Computed values

Fe3Nb3Si5Ge (space group Immm, #71) by PBE => magnetic moment 0.00 μB/atom
hexagonal iron monosulfide (space group P6_3/mmc, #194), on the lattice of FeSe by MS2 => magnetic moment 1.78 μB/atom
Lu4CoGa6Al6 (space group Im-3m, #229) by PBE => magnetic moment 0.00 μB/atom
Fe4Co3Pt (space group P4/mmm, #123), on the lattice of Fe4Co3Ni by LAK => magnetic moment 2.25 μB/atom
CoNiAl2 (space group P4/mmm, #123), -1.2% biaxial strain in the (110) plane by LAK => magnetic moment 0.29 μB/atom
MnSe (space group R-3m), +2% biaxial strain in the (11-20) plane by r2SCAN => magnetic moment 0.00 μB/atom
Co5Pd (space group P-3m1, #164) by PBE => magnetic moment 1.41 μB/atom
FeCoPtNi (space group Pmmm, #47), +1.6% uniaxial strain along [001], other dimensions held by PBE => magnetic moment 1.39 μB/atom; vs expt.: unstrained Fe0.25Co0.25Ni0.25Pt0.25 (alloy, Fm-3m): saturation moment per atom 1.464 μB (magnetization isotherm at 50 K)
InCr3O4Cl4, sheet by PBE => magnetic moment 0.75 μB/atom
ZrMoMn2Ru4 (space group R-3m, #166), +1.5% biaxial strain in the (0001) plane by r2SCAN => magnetic moment 1.04 μB/atom
L12 Ni3Mn (space group Pm-3m, #221) by PBEsol => magnetic moment 1.13 μB/atom; vs expt.: saturation moment per atom 1.1 μB (Cu3Au type, 0 K, ordered state)
CoCu (space group P6_3/mmc, #194) by PBEsol => magnetic moment 0.83 μB/atom
CrSi2 (space group Fm-3m) by r2SCAN+rVV10 => magnetic moment 1.01 μB/atom
VS2, sheet, on the lattice of NbS2 by PBE => magnetic moment 0.32 μB/atom
TiScO3 (space group R3c, #161) by WC => magnetic moment 0.15 μB/atom
perovskite SrVO3, spins ferromagnetic by r2SCAN (remark: doubtful) => magnetic moment 0.20 μB/atom